Zr<sub>2</sub>Ni (I4/mcm), (001) in-plane biaxial strain of +1.2% / LDA / perpendicular strain ε<sub>⊥</sub> along the (001) normal: -1.323 %
Ti (Im-3m) / LDA / density of states N(E) averaged over approximately E<sub>F</sub> ± 0.2 eV: 2.002 states/eV per atom / avg. Fermi velocity v<sub>F</sub>: 3.276 10⁵ m/s
InGa<sub>4</sub>P<sub>3</sub>As<sub>2</sub> (R3m), (10-10) in-plane biaxial strain of +1% / MACE-MPA-0+D3(BJ) (machine-learned potential) / volume per atom: 22.6 Å³/atom
Sr<sub>2</sub>HfTiO<sub>6</sub> (Fm-3m) / GGA-PBE / a-axis length: 8.076 Å / mass per unit volume: 6.275 g/cc / avg. NN distance r<sub>NN</sub>: 2.157 Å
KLiTa<sub>2</sub>O<sub>6</sub> (Cmmm) / GGA-PBEsol (remark: doubtful) / directional harmonic mean hole mass ⟨1/m<sub>h</sub>*⟩⁻¹: 1.534 mₑ
In<sub>2</sub>O<sub>3</sub> (P3<sub>1</sub>21) / GGA-PBEsol (remark: doubtful: the gap is so narrow that the bands may be inverted) / directional harmonic mean hole mass ⟨1/m<sub>h</sub>*⟩⁻¹: 1.960 mₑ
HfNbSe<sub>2</sub>Te<sub>2</sub>, two-dimensional structure / GGA-PBEsol (remark: doubtful) / WF: 4.55 eV
TaGaP (P-62m) / GGA-PBE / density of states N(E) averaged over approximately E<sub>F</sub> ± 0.2 eV: 0.461 states/eV per atom
Co<sub>5</sub>Pt<sub>2</sub>Cu (P3m1) / r²SCAN / density of states N(E) averaged over approximately E<sub>F</sub> ± 0.2 eV: 0.763 states/eV per atom / spin polarisation of the electronic states near the Fermi level: -62.75 % / largest atomic spin magnetic moment: 2.059 Bohr magnetons
MnCoGa<sub>2</sub> (I4/mmm) / GGA-PBE / density of states N(E) averaged over approximately E<sub>F</sub> ± 0.4 eV: 0.678 states/eV per atom / largest atomic spin magnetic moment: 2.643 Bohr magnetons
Sn2GeSi (P-4m2), at 4.5 GPa / GGA-PBEsol / frequency of the lowest Γ-point optical mode (negative values denote imaginary frequencies): 41.61 cm⁻¹
YNbFe<sub>4</sub> (F-43m) / GGA-PBE / magnetization M: 0.96 μB per atom
1T-SnSe2 (P-3m1), -2.25% uniaxial strain along [1-100], other dimensions held / LDA (remark: without LO-TO splitting) / highest phonon wavenumber at q = 0 (without LO–TO splitting): 250 cm⁻¹
Fe<sub>3</sub>CoPt<sub>2</sub> (P3m1) / PET-OMat-S (machine-learned potential) / volume per atom: 12.7 Å³/atom
cubic perovskite PbSnO<sub>3</sub>, under 5 GPa pressure / r²SCAN / volume per atom: 13.2 Å³/atom [observed: PbSnO3 (Fd-3m) at ambient pressure: volume = 15.39 Å³/atom (diffraction)]
cubic SrF<sub>2</sub> (Fm-3m), (001) in-plane biaxial strain of +1.5% / PBE+D3(BJ) / electron effective mass: 0.52 mₑ
Ga<sub>5</sub>PAs<sub>4</sub> (R3m) / PET-OMat-S (machine-learned potential) (remark: without LO-TO splitting) / highest phonon wavenumber at q = 0 (without LO–TO splitting): 343 cm⁻¹
AlN (F-43m), +2.4% uniaxial deformation along [111], cell otherwise fixed / GGA-PBEsol / theoretical direct band gap: 3.785 eV [observed: AlN (F-43m): smallest direct gap = 5.93 eV (film, spectroscopic ellipsometry)]
SnGeC<sub>8</sub> (R3m) / GFN1-xTB (tight binding) / density of states N(E) averaged over approximately E<sub>F</sub> ± 0.2 eV: 0.390 states/eV per atom / Hill shear modulus: 116.3 GPa / Hill-averaged Young's modulus: 306.7 GPa / elastic stiffness coefficient c<sub>11</sub>: 524.1 GPa / elastic stiffness coefficient c<sub>12</sub>: 153.7 GPa / elastic stiffness coefficient c<sub>13</sub>: 162.2 GPa
BaCu2S2 (I4/mmm) / HSE / theoretical direct band gap: 1.345 eV [observed: BaCu2S2 (α, Pnma): band gap = 2.3 eV]
Pb3Ti2SnO9 (Pm), -1% biaxial strain in the (001) plane / GGA-PBEsol (remark: doubtful) / electron effective mass: 2.70 mₑ
InAlO<sub>3</sub> (R3m) / GGA-PBEsol / Hill shear modulus: 88.61 GPa / Hill-averaged Young's modulus: 231.2 GPa / elastic stiffness coefficient c<sub>11</sub>: 303.2 GPa / elastic stiffness coefficient c<sub>12</sub>: 156.5 GPa / elastic stiffness coefficient c<sub>13</sub>: 132.1 GPa
W<sub>4</sub>S<sub>3</sub>Se<sub>5</sub> (Cm) / GFN1-xTB (tight binding) / directional harmonic mean hole mass ⟨1/m<sub>h</sub>*⟩⁻¹: 0.723 mₑ
W<sub>2</sub>MoVS<sub>8</sub> (Pmm2) / GFN1-xTB (tight binding) (remark: without LO-TO splitting) / highest phonon wavenumber at q = 0 (without LO–TO splitting): 435 cm⁻¹